DFT results

crystal  space group  system  observed  functional  remark  result
RbLaS2  R-3m  neutral sulfur vacancy, 28-atom host supercell, chemical potentials taken from the elemental phases  -  PET-OMat-S (machine-learned potential)  -  defect formation energy 4.52 eV
Zn2HgBiI3  Pm  -  -  SevenNet-0 (machine-learned potential)  -  highest phonon frequency at q = 0 for the cell used in the calculation 182.1 cm^-1
CoPTe  P21/c  (001) surface, 11.5 Å film  -  MACE-MPA-0 (machine-learned potential)  -  surface formation energy 0.65 J/m^2
Ag8Sn3  C2/m  antimony substituting for tin (next to 11 Ag and 1 Sn), 1 in every 9 substituted  -  r²SCAN  -  energy of substitution 0.12 eV
ScCuIn  P-62m  (10-10) surface, 6.3 Å film  -  DFT-LDA  doubtful: it includes the strain energy of another functional's geometry  surface formation energy 1.89 J/m^2
Na2Pb25Se27  Immm  close pair  -  r²SCAN  doubtful  defect pairing energy (negative when pairing is favourable) 0.486 eV
La2Pd4CuGa3  P-4m2  neutral palladium vacancy (site 3 of 3), 30-atom host supercell  -  r²SCAN  -  density of electronic states g(E) within roughly 0.4 eV on either side of the Fermi level 0.616 states/eV per atom
MgScPt  Pnma  -  -  GGA-PBEsol  -  ΔEf -0.86 eV per atom
Pd3Ni3Ag2Sn4  P2/m  neutral nickel vacancy (11-fold site), 24-atom host supercell  -  r2SCAN+rVV10  -  density of electronic states g(E) within roughly 0.4 eV on either side of the Fermi level 0.366 states/eV per atom
ScInS3  Cmc2_1  -  -  HISS  -  electron band mass 0.93 m_0
V11Fe  Immm  -  -  r2SCAN+rVV10  -  volume 12.8 A^3/atom
AlB4N4P  Cm  -  -  r²SCAN  doubtful  hole eff. mass (directional harmonic avg.) 0.338 m_0
(1 0 0) Hf2ZrC3 surface  I4/mmm  film 9.8 angstroms in thickness  -  optB88-vdW  -  vacuum work function 3.66 eV
Ag6SnSb  P4/mmm  -  -  r²SCAN  -  lattice constant a 4.239 Å; unit-cell edge length c 8.507 Å
(1 0 0) TiGeO4 surface  C2/m  film 4.7 angstroms in thickness  -  HSE12s  -  electron affinity 3.70 eV
cubic BaSi2  -  -  BaSi2 (Pnma): band gap 1.24 eV (diffuse reflectance)  HSE  -  theoretical maximum bandgap in the neighbourhood of the Fermi energy 0.390 eV; theoretical HOMO-LUMO energy gap ΔEHL 0.390 eV
Zr2CSi  Pmn2_1  -  -  GGA-PBEsol  -  lowest zone-centre optic mode frequency (negative when imaginary) 96.96 cm^-1
SrPd3P  C2/m  neutral palladium vacancy (12-fold site), 30-atom host supercell  -  r²SCAN  -  maximum change in position of a host atom 0.181 Å
LaGe2NbO8  I-4  neutral Nb vacancy, 60-atom cell, from the pure elements  -  HSE  doubtful: it includes the strain energy of another functional's geometry  defect formation energy 14.95 eV
(11-20) Rh3Zn2Sb surface  P-3m1  film 6.5 angstroms in thickness  -  r2SCAN+SOC  doubtful: it includes the strain energy of another functional's geometry  surface formation energy 1.32 J/m^2
Ti3InN  C2/m  -  -  HSE  doubtful: it includes the strain energy of another functional's geometry  ΔEf -0.90 eV per atom
(1 1 0) TaNb4Mo5 surface  P4/mmm  film 4.5 angstroms in thickness  -  r²SCAN  -  surface formation energy 2.80 J/m^2
(1 0 0) Ga5P3Sb2 surface  Imm2  film 8.1 angstroms in thickness  -  MS-B86bl  -  ionization energy 4.99 eV
GeSi4  I41/a  neutral Si vacancy, 40-atom cell  -  r²SCAN  -  average displacement of first-nearest-neighbor atoms away from the defect site -0.268 Å; maximum change in position of a host atom 0.379 Å
Zr2AuAg  P4/mmm  -  -  HSE  -  theoretical bandgap 0.00 eV
Ge3N4  I4_1/amd  ruthenium substituting for germanium (6-fold site), 1 in every 12 substituted  -  r2SCAN-L  -  net spin magnetic moment per cell 1.999 Bohr magnetons; maximum atom-resolved spin moment 1.433 Bohr magnetons
CuSbSe  Pnma  neutral antimony vacancy, 24-atom host supercell, chemical potentials taken from the elemental phases  -  r2SCAN+SOC  doubtful: it includes the strain energy of another functional's geometry  defect formation energy 1.16 eV
(11-20) MgCdSe2 surface  R-3m  film 7.9 angstroms in thickness  -  LAK  doubtful: it includes the strain energy of another functional's geometry  surface formation energy 0.54 J/m^2
BaAgSb  P6_3/mmc  cadmium substituting for silver, 1 in every 8 substituted  -  HSE  -  theoretical maximum bandgap in the neighbourhood of the Fermi energy 0.331 eV; theoretical HOMO-LUMO energy gap ΔEHL 0.000 eV
TaMo4Si3  C2/c  neutral molybdenum vacancy, 32-atom host supercell, chemical potentials taken from the elemental phases  -  PET-MAD-S 1.6 (machine-learned potential)  -  defect formation energy 2.30 eV
Ba3SrMg8  R3m  -  -  r²SCAN  -  density of electronic states g(E) within roughly 0.4 eV on either side of the Fermi level 0.833 states/eV per atom
Sc6SiAs2Se3  C2/m  -  -  BEEF-vdW  -  density of electronic states g(E) within roughly 0.4 eV on either side of the Fermi level 0.362 states/eV per atom